Calculated properties

## AuPd2Lu (P4/mmm)
PBEsol results
formation energy per atom: -0.9 eV per atom

## VSbO4 (C2/c)
r2SCAN results
optical dielectric constant: 5.45
lowest optical phonon frequency: -57 cm^-1
maximum zone-center phonon frequency with LO-TO splitting: 1004 cm^-1

## zircon-type LuPO4 (I41/amd)
PBEsol, Reuss's bound at 300 K results
Reuss lower bound on the bulk modulus at room temperature from GGA-PBEsol: 146 GPa
expt.: bulk modulus = 184 GPa (powder, high-pressure X-ray diffraction)

## BaSnBO3F (Pm)
r2SCAN+rVV10 results
theoretical energy gap: 2.1 eV

## LiAs2PO7 (P21)
DD-r2SCANH with spin-orbit coupling results
theoretical energy gap: 7.3 eV

## PdPbF4 (I4/mcm)
r2SCAN+rVV10 results
density: 7.02 g cm⁻³
formation energy ΔE_cp relative to the most competing phases: 3 meV atom⁻¹
E_coh per atom: 3.86 eV per atom
expt.: density = 6.92 g/cm³ (KBrF4 type, X-ray)

## SnCN2 (R-3m)
HSE06 results
theoretical smallest direct gap: 2.30 eV
theoretical band gap in the presence of spin-orbit coupling: 1.01 eV

## Sr4GeP4 (P-43n)
r2SCAN+rVV10 results
volume per atom: 27 Å^3/atom

## CuPt3NiY (P-6m2)
r2SCAN results
density: 13.36 g cm⁻³
formation energy ΔE_cp relative to the most competing phases: 62 meV atom⁻¹
E_coh per atom: 5.60 eV per atom
total DOS at the Fermi energy: 0.63 per eV per atom

## NaCrSe2 (R-3m)
r2SCAN results
electron effective mass m*: 0.52 m_0

## Rh8Eu3B6 (Fmmm)
r2SCAN results
largest local moment: 6.71 μ_B
μ_0M_s: 1.01 T
absolute value of the spin polarization at E_F: 55 %
FM stabilisation energy against the most favourable competing order: 7 meV per magnetic atom

## Hg3Se2Cl2 (I213)
r2SCAN+rVV10 results
density: 7.42 g cm⁻³
formation energy ΔE_cp relative to the most competing phases: -61 meV atom⁻¹
E_coh per atom: 2.05 eV per atom
expt.: density = 7.65 g/cm³ (cubic, X-ray density)

## CuAuBe2 (Fm-3m)
r2SCAN results
volume per atom: 11 Å^3/atom

## skutterudite Ru4LaAs12
PBEsol, at 300 K with vibrations results
vibrationally corrected PBEsol equilibrium volume at room temperature: 18.17 Å^3/atom

## Ba5Al5Pb (P-6m2)
anisotropic Eliashberg theory in PBEsol results
critical temperature within the anisotropic Migdal–Eliashberg formalism: 0.2 K

## Zn2LiGe (Fm-3m)
r2SCAN results
magnetic moment: 0.0 μ_B/atom

## Ra4AuHg2Tl (P4/mmm)
PBE results
formation energy per atom: -0.5 eV per atom

## Ti2RhB2 (P4/mbm)
r2SCAN results
formation energy per atom: -0.9 eV per atom

## AgKO (I4/mmm)
r2SCAN+rVV10 results
volume per atom: 21 Å^3/atom
expt.: volume = 22.40 Å³/atom (diffraction)

## Cs2O2 (Immm)
an independent-particle absorption spectrum (r2SCAN, shifted to HSE06's gap) results
double refraction for 589 nm light: 0.077
refractive index at 589 nm: 1.76
theoretical absorption onset relative to the band gap: 0.48 eV

## TlSbO3 (P-31c), temperature: 300
Boltzmann equation in PET-MAD, on a structure that the potential relaxed and DFT didn't results
wave-like tunneling fraction of κ_L at room temperature from the Boltzmann transport equation with a machine learning potential: 5 %
MLIP-BTE ratio of four-phonon to total scattering for heat-conducting modes at room temperature: 5 %
phonon MFP at 50% of cumulative κ_L at room temperature from the Boltzmann transport equation with an MLIP: 16.1 nm

## HfSeS2 (Pm)
r2SCAN+D4 results
minimum energy spacing between the highest and second-highest valence bands near the band edge: 0.33 eV
hole effective mass in the lightest direction: 0.60 m_0
energy separation between the highest and second-highest valence bands at the VBM k-point: 0.33 eV
average in-plane m_e*: 0.19 m_0

## Cu3YLu4Li2 (P4/mmm)
r2SCAN results
magnetic moment: 0.0 μ_B/atom

## CoSn-type PbRh
r2SCAN results
density: 12.21 g cm⁻³
formation energy ΔE_cp relative to the most competing phases: -22 meV atom⁻¹
total DOS at the Fermi energy: 0.32 per eV per atom